ScIn3Ga2N6 (Cm, no. 8) by PBEsol → mean separation ⟨d⟩ between gallium and its 4 closest neighbors 1.998 Å
LiAlS2 (R3m), Pb substituting for Al, 1 in 7 by PBE0 → calculated maximum bandgap in the neighbourhood of the Fermi energy 1.788 eV, calculated gap between the highest occupied and lowest unoccupied levels 1.655 eV, net μ_spin per cell 1 Bohr magnetons, maximum site-projected spin moment 0.295 Bohr magnetons
PdAu (R-3m, no. 166), neutral vacant Au site, biaxially strained by +0.75% in the (0001) plane ({111} in cubic notation), cell of 32 atoms by PBEsol (remark: doubtful: the average over energy may be far from the value at the Fermi level itself, and can even change the other way) → density of states N(E) averaged over approximately EF ± 0.4 eV 0.719 states/eV per atom
AgCu2 (P-3m1, no. 164), (10-10) surface, film thickness 11.7 Å by LDA → calculated energy gap 0.0 eV
TiWAlC (P-3m1, no. 164) by LDA → a 2.987 Å, unit-cell parameter c 13.42 Å
tetragonal MoGe2, Ti substituting for Mo, +1% biaxial strain in the (001) plane, 1/9 doping by PBE (remark: doubtful: it includes the strain energy of another functional's geometry) → ΔE_sub -0.6 eV
RhCu2 (I4/mmm, no. 139), (001) surface, film thickness 16.4 Å by PBEsol → surface energy per unit area 2.2 J m⁻²
MgCd4ZnO6 (Cm, no. 8) by MACE-MPA-0 (machine-learned potential) → Hill shear modulus 50.20 GPa, Hill Young's modulus EH 133.7 GPa, maximum zone-centre vibrational frequency of the computational cell 471.5 1/cm, mixing energy relative to Mg5ZnO6 and Cd5ZnO6 in the C2/m structure 25.67 meV per atom
PbCdTe2O6 (Pm, no. 6) by MACE-MPA-0 (machine-learned potential) → formation enthalpy -1.2 eV per atom
YNbO4 (P2/c, no. 13) by PBEsol → hole eff. mass (directional harmonic avg.) 1.732 mₑ
Ba2ZrTiO6 (Fm-3m, no. 225) by r2SCAN → calculated maximum bandgap in the neighbourhood of the Fermi energy 2.828 eV, calculated gap between the highest occupied and lowest unoccupied levels 2.828 eV; vs measured: Ba2ZrTiO6 (alloy, Pm-3m): band gap = 3.3 eV (diffuse reflectance)
CaCu2Pt3 (Cmmm, no. 65) by PET-OMAD-S (machine-learned potential) → transverse sound velocity vt of the polycrystalline aggregate 2.188 km s⁻¹, Debye temperature derived from elastic moduli 287.2 K
In4GaSc3N8 (P3m1, no. 156), neutral In-on-Sc antisite (site 2 of 3), pure-element reservoirs, 48-atom supercell by rev-vdW-DF2 (remark: doubtful: it includes the strain energy of another functional's geometry) → ΔEf 4.0 eV
MnV3Fe4Co4Si4 (P-43m, no. 215) by PBE → theoretical density 7.214 g/cm³, average distance from each atom to its closest neighbor 2.428 Å, a 5.640 Å, mean separation ⟨d⟩ between vanadium and its 8 closest neighbors 2.436 Å, mean separation ⟨d⟩ between manganese and its 8 closest neighbors 2.461 Å
orthorhombic KNbO3, neutral vacant K site, 30-atom supercell by PBEsol → average nearest-neighbor outward relaxation at the defect site 0.027 Å, max. displacement of host atoms 0.045 Å
In2Ga5As7 (P1, no. 1), neutral In-on-As antisite (site 2 of 7), pure-element reservoirs, 28-atom supercell by r2SCAN (remark: doubtful: it includes the strain energy of another functional's geometry) → ΔEf 2.2 eV